chalcopyrite magnesium silicon diphosphide / PBEsol / formation energy: -0.42 eV per atom
tetragonal La2Ru2GeSi (space group P4mm) / HSE06 / elastic constant C33: 67.61 GPa / elastic constant C44: 26.01 GPa / Poisson's ratio (Hill average): 0.240 / longitudinal speed of sound in a polycrystal: 4.189 km/s / transverse speed of sound in a polycrystal: 2.449 km/s / elastic Debye temperature: 289.3 K
orthorhombic Zr2Nb2CN3 (space group Cmmm) / MACE-MPA-0 (machine-learned potential) / shear modulus (Hill average): 103.7 GPa / Young's modulus (Hill average): 275.6 GPa / Poisson's ratio (Hill average): 0.330 / longitudinal speed of sound in a polycrystal: 7.411 km/s / transverse speed of sound in a polycrystal: 3.736 km/s / elastic Debye temperature: 547.7 K
Au2CrO2 (space group P-3m1) / AM05 / spin polarisation near the Fermi level: 87.05 % / largest spin moment on one atom: 2.185 μB
CaMgSb (space group I4/mmm) / HSE06 / elastic constant C33: 96.01 GPa / elastic constant C44: 26.67 GPa / Poisson's ratio (Hill average): 0.222 / longitudinal speed of sound in a polycrystal: 4.750 km/s / transverse speed of sound in a polycrystal: 2.839 km/s / elastic Debye temperature: 312.8 K
tetragonal La2TiNbGe2 (space group P-4m2), on the lattice of Y2TiNbGe2 / HSE06 / computed band gap: 0.00 eV
monoclinic Ag2HgGeS3Te (space group Cm) / r²SCAN (remark: without LO-TO splitting) / highest zone-center phonon frequency: 366 cm⁻¹
monoclinic In2Al4Se5S (space group Cm) / r2SCAN+D3(BJ) / mean distance from S to its nearest neighbour: 2.327 Å / mean distance from Se to its nearest neighbour: 2.423 Å
A-type lanthanum sesquioxide, -1.5% uniaxial strain along [11-20] / optB88-vdW / energy relative to the unstrained cell: 1.159 meV/atom / uniaxial stress, positive in tension: -1.585 GPa
tetragonal ZrAgZn2 (space group P4/mmm) / PBEsol (remark: doubtful) / mean Fermi velocity: 3.436 10⁵ m/s
trigonal GaGeP (space group P3m1), +3% shear strain between [0001] and [11-20] / HSE06 / computed band gap: 1.32 eV
trigonal CsTiO6Br (space group P312) / r2SCAN+D3(BJ) (remark: doubtful) / hole mass (harmonic mean over directions): 3.214 m_e
BN (space group P-6m2) / G0W0+BSE / binding energy of the lowest direct exciton: 0.833 eV / energy of the lowest bright exciton: 5.162 eV / refractive index at 589 nm with excitons: 2.128 [observed: BN (4-coordinated): refractive index 2.117 (at 589 nm); BN (hexagonal, P63/mmc): exciton binding energy 150 meV (approximate)]
rhombohedral KCoTe2 (space group R3m) / PBEsol / volume: 25.6 Å³ per atom
rhombohedral B2NP (space group R3m), +4.5% biaxial strain in the (10-10) plane / r²SCAN / volume: 9.5 Å³ per atom
monoclinic Mg2Hg4SeS5 (space group Cm) / PBEsol / formation energy: -0.58 eV per atom
trigonal HfSn3Se8 (space group P-3m1) / r2SCAN+D3(BJ) / density: 6.163 g/cm³ / mean distance to the nearest neighbour: 2.693 Å / lattice constant a: 7.629 Å / lattice constant c: 6.234 Å / mean distance from Sn to its 6 nearest neighbours: 2.713 Å / mean distance from Hf to its 6 nearest neighbours: 2.691 Å
4H-Ge (space group P63/mmc), -0.8% uniaxial strain along [11-20] / SG4 (remark: without LO-TO splitting) / highest zone-center phonon frequency: 287 cm⁻¹ [observed: unstrained Ge (Fd-3m): highest zone-centre phonon 301 cm⁻¹ (Raman spectroscopy)]
HfRu2In (space group Fm-3m) / PBEsol+DMFT / computed band gap: 0.00 eV
monoclinic GeC2O4 (space group C2/c) / rVV10 / hole mass (harmonic mean over directions): 1.515 m_e / shear modulus (Hill average): 8.84 GPa / Young's modulus (Hill average): 22.63 GPa / Poisson's ratio (Hill average): 0.280
orthorhombic Ca2Co4Si2GeSb (space group Amm2) / LDA / density of states within about 0.4 eV of the Fermi level: 0.628 states/eV per atom
cubic LaYGaAl (space group F-43m) / OFR2 / formation energy: -0.50 eV per atom
MoN (space group R3m) / r2SCAN+SOC / computed band gap: 0.00 eV [observed: MoN (phase not stated): band gap 0 eV (a metal, no gap)]
rhombohedral InSbGeTe4 (space group R3m) / rVV10 / volume: 31.8 Å³ per atom